| Compound | Symmetry | System | Method | Remark | Maximum zone-center phonon frequency (no LO-TO splitting) [cm-1] | expt. |
|---|---|---|---|---|---|---|
| 3R-tantalum disulphide | - | uniaxial strain ε = -2% along [0001] | rVV10 | without LO-TO splitting | 388 | unstrained TaS2 (2H, P63/mmc): highest zone-centre phonon 400 cm⁻¹ (Raman spectroscopy) |
| YScCd | I4mm | - | PBEsol | without LO-TO splitting | 165 | - |
| ZrTa3Ge2 | Fmm2 | - | PBEsol | without LO-TO splitting | 309 | - |
| Pd7Hg | Fm-3m | - | GFN1-xTB (tight binding) | without LO-TO splitting | 201 | - |
| La2Pd2Ge | Immm | - | PBEsol | without LO-TO splitting | 178 | - |
| CaMgAsI | R-3m | - | rVV10 | without LO-TO splitting | 276 | - |
| YScZn2 | P4/mmm | - | PBEsol | without LO-TO splitting | 194 | - |
| Sc2Co | I4/mcm | - | HSE03 | without LO-TO splitting | 257 | - |
| Ca3WO6 | P21/c | - | HSEsol+SOC | without LO-TO splitting | 844 | highest zone-centre phonon 811 cm⁻¹ (powder, Raman) |
| cubic rubidium tantalate | - | - | PBEsol | without LO-TO splitting | 484 | - |
| ScGaAlN3 | P3m1 | +1% uniaxial strain along [1-100] | PBEsol | without LO-TO splitting | 697 | - |
| BeCdSi2As4 | I-4 | uniaxial strain ε = -0.75% along [001] | PBEsol | without LO-TO splitting | 478 | - |